When BiSCl (Pnma) is measured, the band gap is 1.9 eV (powder). Calculations on demicheleite-(Cl) (bismuth thiochloride) (geometry: r2SCAN-rVV10) with HSE (remark: it relaxed far from the starting structure) yield a calculated minimum direct band gap of 2.65 eV.

In the lab, Na3Sn2ClF6 (R-3c) shows a = 5.741, c = 43.503 Å (296 K, X-ray diffraction). With r²SCAN, we obtain for Na3Sn2ClF6 (space group R-3c) a unit-cell parameter a of 5.710 Å and a c-axis lattice parameter of 42.905 Å.

Experimentally, NbB (Cmcm) has a volume of 11.39 Å³/atom (diffraction). With rev-vdW-DF2, we obtain for CrB-type niobium monoboride (space group Cmcm) an atomic volume of 11.4 Å³ per atom.

Measurements on CuGaS2 (I-42d) find a band gap of 2.43 eV (chalcopyrite). Calculations on chalcopyrite copper thiogallate with r2SCAN0 yield a calculated band-gap energy of 3.23 eV.

Calculations on potassium red bronze (KMo₃O₉) with BEEF-vdW yield a total magnetic moment per atom of 0.00 Bohr magnetons per atom.

As measured, Sn2P2Se6 (P21/c) has a = 6.808, b = 7.682, c = 11.667 Å (single crystal, 293 K, single-crystal X-ray diffraction, on the paper's own axes). Calculations on tin hexaselenohypodiphosphate (space group P2₁/c) with r²SCAN (remark: it relaxed far from the starting structure) yield a unit-cell parameter a of 6.903 Å, a b lattice parameter of 7.836 Å, a c-axis lattice parameter of 12.058 Å and a beta of 124.13 °.

With revPBE, we obtain for V₂GeC (space group P6₃/mmc) a total magnetic moment per atom of 0.00 Bohr magnetons per atom.

In experiments on MnF2 (P42/mnm), the volume is 13.10 Å³/atom (diffraction). With r²SCAN, we obtain for rutile-type manganous fluoride an atomic volume of 13.0 Å³ per atom.